DFT results

DFT-r2SCAN gives SrHg2Si2 [I4/mmm, no. 139] a ρ of 7.919 g/cm^3, a mean NN distance of 2.727 Å, a unit-cell parameter a of 4.697 Å, a lattice constant c of 10.36 Å and a ⟨dNN⟩ (Hg site, 4-fold coordination) of 2.750 Å.

In the lab, unstrained TiSi2 (Fddd) shows a volume of 14.14 Å³/atom (diffraction). DFT-PBE predicts that C54 TiSi2 [Fddd] (+1% uniaxial strain along [001]) has a volume of 14.3 Å³/atom.

PBE+SOC predicts that a two-dimensional crystal of ordered PtS0.5Te0.5 (remark: doubtful) has a work function Φ of 4.48 eV.

PET-OMat-S+D3(BJ) (machine-learned potential) gives ordered Mo0.5W0.5S2 [P-6m2, no. 187] ((0001) plane strained biaxially by +0.5%) an E(ε) − E(0) of 0.673 meV per atom and a mean in-plane normal stress in the tension-positive convention of 1.266 GPa.

SevenNet-l3i5 (machine-learned potential) gives YSi2TaO8 [I-4m2, no. 119] a lowest zone-center optical phonon frequency (negative if imaginary) of 118.8 cm-1.

DFT-PBE gives Co4SnP [P-6m2] (at 8 GPa) (remark: doubtful) a net spin moment of 0.06 μ_B/atom.

SevenNet-0 (machine-learned potential) gives HfMo3N4 [P-3m1] (-1.5% biaxial strain in the (0001) plane) a volume of 10.4 Å³/atom.

Experiment gives Fe (Im-3m) a saturation moment per atom of 2.22 μB (ground state). DFT-PBE gives α-Fe a net spin moment of 2.17 μ_B/atom.

DFT-PBE predicts that VNiSn [Cmcm, no. 63] has a volume of 15.3 Å³/atom.

DFT-PBE predicts that a sheet of GeAsSe (+2% uniaxial strain in its plane, at right angles to a shortest lattice vector, other dimensions held) has an E_vac − E_CBM of 3.99 eV.

revPBE+D3(BJ) predicts that CdZn2S3 [P3m1, no. 156] (under uniaxial strain of -3.6% in the [1-100] direction) has an average electron effective mass of 0.17 m0.

PET-OMat-S (machine-learned potential) gives Ni3ZnN [Pm-3m, no. 221] a volume of 10.6 Å³/atom.

MS2 predicts that Mn2Sb2O5 [P-3m1, no. 164] has a net spin moment of 1.11 μ_B/atom.

Measurements on Ag2Te (α, monoclinic, P21/c) find a Debye temperature of 150 K (80 K). DFT-PBEsol gives Ag2Te [Cmce, no. 64] a transverse sound velocity vt of the polycrystalline aggregate of 1.153 km s⁻¹ and a Debye temperature from elastic wave velocities of 137.8 K.

MACE-MPA-0 (machine-learned potential) predicts that PdSiAs [F-43m, no. 216] has a lowest zone-center optical phonon frequency (negative if imaginary) of 124.2 cm-1.

SCAN gives Zr5SiN8 [F-43m, no. 216] an average electron effective mass of 0.30 m0.